First-principles data

Experiment gives Cd0.25Zn0.75O (alloy, P63mc) a band gap of 2.46 eV (film, near-band-edge luminescence).
Task: estimate the HSE06@PBE result for ordered Cd₀.₂₅Zn₀.₇₅O (space group Amm2, orthorhombic).
Answer: theoretical minimum direct energy gap 1.753 eV

Task: estimate the PBE result for rock salt yttrium(III) phosphide (space group Fm3̄m, cubic).
Answer: bulk elastic modulus 86 GPa

Q: What does r2SCAN give for Ga4Al2P3As3 (space group P3m1) (-1% uniaxial strain along [11-20]) (remark: doubtful)?
A: The electron effective mass m* is 0.29 m₀.

Q: What does PBEsol give for a two-dimensional structure of GeBi₂Te₄ (εyy = +1%, other strain components zero, y in-plane and ⊥ shortest lattice vector) (remark: doubtful)?
A: The ionization potential (IP) is 4.70 eV.

Task: estimate the PBE result for the indium gallium aluminum arsenide In₃GaAl₂As₆ (space group P3m1, trigonal) (remark: doubtful: the gap is so narrow that the bands may be crossed or inverted).
Answer: theoretical minimum direct energy gap 0.066 eV

Task: estimate the PBEsol result for GeSi2 (space group Imm2) (at 1 GPa).
Answer: mean atomic volume 20.8 Å³/atom

Q: What does mBJ give for TiGeSiO₆ (space group P2, monoclinic) ((001) plane strained biaxially by -3%, remaining dimensions unchanged)?
A: The hole eff. mass (directional harmonic avg.) is 3.711 m₀.

Task: estimate the EDIP (force field) result for 2H-SiC (space group P63mc) (+3% biaxial strain in the (0001) plane).
Answer: strain energy 28.37 meV per atom and average of the two in-plane principal stresses (tension taken as positive) 14.07 GPa

Q: What does PBEsol give for the zirconium nickel zinc germanide Zr₂Ni₂ZnGe (space group Amm2, orthorhombic) (uniaxial [010] strain of -2%)?
A: The theoretical energy gap is 0.00 eV.

Q: What does LAK give for the strontium cobalt silicide SrCoSi₂ (space group I4/mmm, tetragonal) (under 4 GPa)?
A: The density of electronic states g(E) within roughly 0.2 eV on either side of the Fermi level is 0.399 states/eV per atom.

Q: What does r2SCAN give for the indium copper gallium oxide InCuGa₂O₄ (space group P6̄m2, hexagonal) (remark: doubtful: it includes the strain energy of another functional's geometry)?
A: The E_form is -1.60 eV/atom.

Task: estimate the PBEsol result for Zr2TaCo2Si3 (space group Cmc21) (-0.8% biaxial strain in the (001) plane).
Answer: density of electronic states g(E) within roughly 0.4 eV on either side of the Fermi level 0.644 states/eV per atom, strain energy 2.275 meV per atom and average of the two in-plane principal stresses (tension taken as positive) -3.208 GPa

Q: What does LDA give for rhombohedral barium metatitanate (under biaxial strain of -2.4% in the (0001) plane)?
A: The hole eff. mass (directional harmonic avg.) is 1.104 m₀, the strain energy is 18.55 meV per atom and the average of the two in-plane principal stresses (tension taken as positive) is -10.17 GPa.

Q: What does PBEsol give for the lanthanum iron aluminum oxide LaFeAl₂O₆ (space group I4̄2m, tetragonal) (remark: not the ground state)?
A: The mean atomic volume is 10.0 Å³/atom.

Task: estimate the MACE-MPA-0 (machine-learned potential) result for a two-dimensional structure of BiTeI (bismuth tellurium iodide) (remark: without LO-TO splitting).
Answer: highest optical phonon frequency at Γ 154 cm^-1

Task: estimate the rSCAN result for ordered Zr₀.₅Ti₀.₅GeSi (space group F222, orthorhombic).
Answer: density of electronic states g(E) within roughly 0.2 eV on either side of the Fermi level 0.336 states/eV per atom

Q: What does PW91 give for the magnesium ruthenium phosphide MgRuP₂ (space group R3m, rhombohedral)?
A: The density of electronic states g(E) within roughly 0.2 eV on either side of the Fermi level is 0.872 states/eV per atom and the average vF is 3.349 10⁵ m/s.

Q: What does PBE give for the iridium cobalt silicide IrCo₃Si₄ (space group R3, rhombohedral) (under biaxial strain of -3% in the (0001) plane)?
A: The lattice strain Δd/d0 of the (0001) planes is 2.701 %.

Task: estimate the PBE result for SnSi₅C₆ (space group Cm, monoclinic).
Answer: electron effective mass m* 0.30 m₀

Q: What does PET-MAD-S 1.6+D3(BJ) (machine-learned potential) give for AsPN₂I₄ (space group Cm, monoclinic)?
A: The mean atomic volume is 34.3 Å³/atom.

Task: estimate the PBE+D3(BJ) result for TlGaSSe (space group P6̄m2, hexagonal) (uniaxial [11̄00] strain of +1%).
Answer: lattice constant a 3.915 angstrom, lattice parameter c 15.83 angstrom, D_calc 6.127 g/cc, average nearest-neighbor distance 2.537 angstrom, minimum first-shell coordination distance d_min of Se 2.510 angstrom and largest Se–ligand distance in the first coordination shell 2.519 angstrom

Task: estimate the PBE result for In3GaAs4 (space group Amm2) (at 8 GPa).
Answer: lattice constant a 4.131 angstrom, lattice parameter b 8.274 angstrom, lattice parameter c 11.69 angstrom, D_calc 5.934 g/cc, average nearest-neighbor distance 2.489 angstrom and minimum first-shell coordination distance d_min of In 2.543 angstrom

Task: estimate the r2SCAN+D3(BJ) result for the tantalum molybdenum rhenium sulfide TaMo₂ReS₈ (space group Pmm2, orthorhombic).
Answer: largest S–ligand distance in the first coordination shell 2.436 angstrom

Task: estimate the PBE+D3(BJ) result for AlBN₂ (space group Amm2, orthorhombic) (under 6 GPa).
Answer: theoretical energy gap 2.71 eV

Task: estimate the GLLB-SC result for TlInS2 (space group R-3m).
Answer: electron effective mass m* 0.27 m₀

Q: What does revTPSS give for ZrH₂ (zirconium(II) hydride) (space group I4₁/amd, tetragonal)?
A: The theoretical energy gap is 0.00 eV.

Q: What does CHGNet 0.3.0+D3(BJ) (machine-learned potential) give for Ga₃P₂As (space group P3m1, trigonal) (under biaxial strain of +1.6% in the (0001) plane)?
A: The mean atomic volume is 21.1 Å³/atom.

Q: What does PBEsol give for the tin silicide SnSi₅ (space group P3m1, trigonal) (at the lattice parameters of GeSi₅)?
A: The C33 is 199.1 GPa and the C44 is 42.61 GPa.

Q: What does rSCAN give for rutile WO2 (space group P42/mnm) (remark: doubtful: the average over energy may be far from the value at the Fermi level itself, and can even change the other way)?
A: The density of electronic states g(E) within roughly 0.2 eV on either side of the Fermi level is 0.294 states/eV per atom.

Q: What does PBEsol give for Fe9CoPtPd (space group Pm) (+0.8% uniaxial strain along [001])?
A: The lattice constant a is 5.001 angstrom, the lattice parameter b is 4.006 angstrom, the lattice parameter c is 7.201 angstrom, the D_calc is 9.946 g/cc, the average nearest-neighbor distance is 2.458 angstrom and the minimum first-shell coordination distance d_min of Pd is 2.469 angstrom.

Task: estimate the revPBE result for a two-dimensional structure of TaSnS₂Se₂ (both in-plane lattice constants changed by -0.8%).
Answer: vacuum work function 5.15 eV

Task: estimate the PET-OMAD-S (machine-learned potential) result for GaIn3O6 (space group Cm) (+0.8% biaxial strain in the (001) plane).
Answer: strain energy 0.734 meV per atom and average of the two in-plane principal stresses (tension taken as positive) 1.150 GPa